Task: estimate the DFT (PBEsol) result for Nd$_{2}$CuO$_{4}$ in I4/mmm, No. 139.
Answer: magnetic moment 0.80 μB per atom

Task: estimate the DFT-LDA result for a neutral Na-on-As antisite (NaAs) in NaZnAs in P4/nmm, No. 129 (under +2.25% of biaxial strain in the (001) plane, 24-atom cell).
Answer: total spin magnetic moment of the cell 0.000 μB and max. atomic spin moment m$_{s}$ 0.000 μB

Q: What does HSE06@PBE give for a (010)-oriented surface of ZnGeN$_{2}$ in P2$_{1}$/c, No. 14 (15.9 Å film)?
A: The theoretical smallest valence-to-conduction band gap at the same k-point is 2.854 eV.
As measured, bulk ZnGeN2 (Pna21) has a band gap of 3.2 eV.

Task: estimate the r2SCAN meta-GGA result for a neutral vacancy (VMo) in Mo (32-atom cell).
Answer: average displacement of first-nearest-neighbor atoms away from the defect site -0.010 Å and largest displacement of a host atom 0.031 Å

Task: estimate the MACE-MPA-0 (machine-learned potential) result for substitutional Mn on the Ga site (MnGa) in GaN (under +4.5% of biaxial strain in the (0001) plane, 1 in 18).
Answer: energy of substitution 1.07 eV

Q: What does DFT (PBE) give for a (11$\bar{2}$0)-oriented surface of CoFe in R$\bar{3}$m, No. 166 (5.0 Å film)?
A: The N(E) within ~0.2 eV of E$_{F}$ is 1.127 states/eV per atom, the electron spin polarization in an energy window around E$_{F}$ is -63.23 % and the max. atomic spin moment m$_{s}$ is 2.831 μB.

Task: estimate the DFT (PBEsol) result for Cd3S2Se in I4/mmm (remark: doubtful).
Answer: N(E) within ~0.4 eV of E$_{F}$ 0.110 states/eV per atom

Task: estimate the HSE06@PBE result for the (100) surface of LaSi2NbO8 in I-4m2 (3.5 Å film).
Answer: electron affinity (EA) 4.49 eV

Task: estimate the GW (G₀W₀@PBEsol) result for InAlN2 in Pmn21.
Answer: theoretical bandgap 1.99 eV
Experiment gives Al0.5In0.5N (alloy, wurtzite, P63mc) an optical gap of 2.56 eV (film, sputtered on sapphire, degenerate n-type 10^20-10^21 cm-3, Burstein-Moss shifted).

Task: estimate the DFT (PBE) result for a neutral Hf-on-Mo antisite in HfZrMo4 in F-43m (24-atom cell, from the pure elements).
Answer: formation enthalpy 0.60 eV

Task: estimate the DFT (PBE) result for rock-salt CaTe in Fm$\bar{3}$m, No. 225.
Answer: theoretical bandgap 1.44 eV
In the lab, it shows an optical gap of 4.1 eV.

Task: estimate the r2SCAN meta-GGA result for a (110)-oriented surface of MgAgAs-type YAuPb (7.1 Å film).
Answer: N(E) within ~0.2 eV of E$_{F}$ 0.859 states/eV per atom